Computed values

At the r2SCAN+rVV10 level, rhombohedral Cs3Ag3As2 (No. 166) shows a theoretical electronic band gap of 1.63 eV. According to HSE06, tetragonal Li6Cu5AuAs2OCl2 (No. 123) has a theoretical electronic band gap of 0.00 eV. According to r2SCAN+rVV10, tetragonal LiSrCuGeSe4 (No. 82) has a theoretical electronic band gap of 0.92 eV. At the HSE06 level, tetragonal Be4P2S (No. 119) shows a theoretical electronic band gap of 1.71 eV. At the G0W0 with spin-orbit coupling level, tetragonal SbCl4F (No. 87) shows a theoretical electronic band gap of 4.01 eV. When In0.25Ga0.75N (alloy, wurtzite, P63mc) is measured, the band gap is 2.71 eV (film, spectroscopic ellipsometry). According to r2SCANh, orthorhombic ordered In0.25Ga0.75N (No. 26) has a theoretical electronic band gap of 2.18 eV. According to HSE06, trigonal Ga2IrO6 (No. 150) has a theoretical electronic band gap of 1.65 eV. According to r²SCAN, cubic Ti2MoMn (No. 225) (without spin polarization) has a theoretical electronic band gap of 0.00 eV. According to HSE06+D3, monoclinic C20H18O2N4 (No. 12) has a theoretical electronic band gap of 1.57 eV. According to r²SCAN, Ti3Mo (Immm) has a theoretical electronic band gap of 0.00 eV. According to r²SCAN, monoclinic InAlO3 (No. 12) has a theoretical electronic band gap of 3.25 eV. According to r²SCAN, tetragonal CoPd5 (No. 123) has a theoretical electronic band gap of 0.00 eV. At the r2SCAN+rVV10 level, monoclinic PbSn6GeS8 (No. 6) shows a theoretical electronic band gap of 1.02 eV. In the lab, Sc2Se3 (Fddd) shows a band gap of 2.13 eV. At the r²SCAN level, rhombohedral Sc2Se3 (No. 167) shows a theoretical electronic band gap of 1.45 eV. At the HSE06 level, trigonal Tl2SiTeO6 (No. 163) shows a theoretical electronic band gap of 2.90 eV. According to DD-r2SCANH, trigonal ScF3 (No. 164) has a theoretical electronic band gap of 11.11 eV. At the HSE06 level, orthorhombic KMnMoO4F (No. 33) shows a theoretical electronic band gap of 3.41 eV. At the r²SCAN level, orthorhombic Ba4CuInBi4 (No. 23) (remark: without spin-orbit coupling) shows a theoretical electronic band gap of 0.14 eV. According to r2SCAN+rVV10, triclinic ScNbOSe3 (No. 2) has a theoretical electronic band gap of 0.00 eV. At the r2SCAN+rVV10 level, trigonal BiNbSb2Te6 (No. 164) shows a theoretical electronic band gap of 0.00 eV. At the r2SCAN+rVV10 level, orthorhombic NbNF2 (No. 61) shows a theoretical electronic band gap of 2.97 eV. At the HSE06 level, hexagonal CsLiMgCl4 (No. 173) shows a theoretical electronic band gap of 6.57 eV. According to HSE06, orthorhombic CsBiMn4Te3 (No. 38) has a theoretical electronic band gap of 1.72 eV. According to HSE06, tetragonal AgCuAl2Se4 (No. 121) has a theoretical electronic band gap of 1.76 eV.